PBEsol predicts that the indium aluminum arsenide InAl2As3 (space group Imm2) (remark: without LO-TO splitting) has a maximum zone-center phonon frequency (no LO-TO splitting) of 351 cm^-1. PBEsol gives the hafnium titanium silicide HfTiSi (space group Ima2) (remark: without LO-TO splitting) a maximum zone-center phonon frequency (no LO-TO splitting) of 401 cm^-1. MACE-MPA-0 (machine-learned potential) predicts that In2Al5As4Bi3 (space group R3m) (uniaxial strain ε = -0.8% along [1-100]) (remark: without LO-TO splitting) has a maximum zone-center phonon frequency (no LO-TO splitting) of 342 cm^-1. PBEsol predicts that the aluminum scandium oxide Al3ScO6 (space group R-3) (remark: without LO-TO splitting) has a maximum zone-center phonon frequency (no LO-TO splitting) of 785 cm^-1. PET-MAD-S 1.6 (machine-learned potential) gives WInO4 (space group Cmmm) (+1% biaxial strain in the (001) plane) (remark: without LO-TO splitting) a maximum zone-center phonon frequency (no LO-TO splitting) of 850 cm^-1. r2SCAN+D3(BJ) predicts that Au2P2Se3S (space group P1) (remark: without LO-TO splitting) has a maximum zone-center phonon frequency (no LO-TO splitting) of 513 cm^-1. r2SCAN gives TiCo2Pt intermetallic (space group P4/mmm) (biaxial ε∥ = -0.75%, (001) plane) (remark: doubtful; without LO-TO splitting) a maximum zone-center phonon frequency (no LO-TO splitting) of 263 cm^-1. vdW-DF3-opt1 gives ordered YSc0.5In0.5N2 (space group P4/mmm) (biaxial ε∥ = -1.5%, (001) plane) (remark: without LO-TO splitting) a maximum zone-center phonon frequency (no LO-TO splitting) of 488 cm^-1. r2SCAN gives Ti2W3 intermetallic (space group R-3m) (remark: without LO-TO splitting) a maximum zone-center phonon frequency (no LO-TO splitting) of 276 cm^-1. PBEsol predicts that Al3NAs2 (space group I-4m2) (biaxial ε∥ = +4.5%, (001) plane) (remark: without LO-TO splitting) has a maximum zone-center phonon frequency (no LO-TO splitting) of 445 cm^-1. PBEsol gives the cobalt hafnium niobium silicide Co4HfNbSi4 (space group Cmmm) (remark: without LO-TO splitting) a maximum zone-center phonon frequency (no LO-TO splitting) of 550 cm^-1. PBEsol predicts that the nickel indium nitride Ni6In2N (space group Fm-3m) (remark: without LO-TO splitting) has a maximum zone-center phonon frequency (no LO-TO splitting) of 571 cm^-1. GAM predicts that RuAl2 (space group I4/mmm) (-0.75% uniaxial strain along [110]) (remark: without LO-TO splitting) has a maximum zone-center phonon frequency (no LO-TO splitting) of 461 cm^-1. PBEsol predicts that infinite-layer SrCuO2 (space group P4/mmm) (+1.6% biaxial strain in the (001) plane) (remark: without LO-TO splitting) has a maximum zone-center phonon frequency (no LO-TO splitting) of 461 cm^-1. Experiment gives unstrained SrCuO2 (Cmcm) a highest zone-centre phonon of 580 cm⁻¹ (single crystal, polarized far-infrared reflectivity fit). HSE06 predicts that RaS2 (space group C2/c) (remark: without LO-TO splitting) has a maximum zone-center phonon frequency (no LO-TO splitting) of 492 cm^-1. r2SCAN predicts that Ta6NiPt3 intermetallic (space group Amm2) (biaxial ε∥ = +1.5%, (100) plane) (remark: without LO-TO splitting) has a maximum zone-center phonon frequency (no LO-TO splitting) of 182 cm^-1. LDA predicts that InBi2O4Br (space group P4/mmm) (remark: without LO-TO splitting) has a maximum zone-center phonon frequency (no LO-TO splitting) of 549 cm^-1. PBEsol predicts that CrB-type tungsten monoboride (remark: without LO-TO splitting) has a maximum zone-center phonon frequency (no LO-TO splitting) of 674 cm^-1. r2SCAN gives Na4HCl2Br (space group P2/m) (remark: without LO-TO splitting) a maximum zone-center phonon frequency (no LO-TO splitting) of 534 cm^-1. PBEsol predicts that L12 FePd3 (pressurized to 5 GPa) (remark: without LO-TO splitting) has a maximum zone-center phonon frequency (no LO-TO splitting) of 239 cm^-1. PET-OMat-S (machine-learned potential) gives B7N4Sb3 (space group I-4m2) (remark: without LO-TO splitting) a maximum zone-center phonon frequency (no LO-TO splitting) of 1054 cm^-1. r2SCAN gives cesium lead trichloride (space group Pm-3m) (cell parameters taken from CsYbCl3) (remark: without LO-TO splitting) a maximum zone-center phonon frequency (no LO-TO splitting) of 216 cm^-1. PET-OMAD-S (machine-learned potential) predicts that ScHf5 intermetallic (space group P-62m) (remark: without LO-TO splitting) has a maximum zone-center phonon frequency (no LO-TO splitting) of 200 cm^-1. PET-OMat-S (machine-learned potential) gives VRuNiAu intermetallic (space group Pmmm) (cell parameters taken from VRuPtAu) (remark: without LO-TO splitting) a maximum zone-center phonon frequency (no LO-TO splitting) of 185 cm^-1.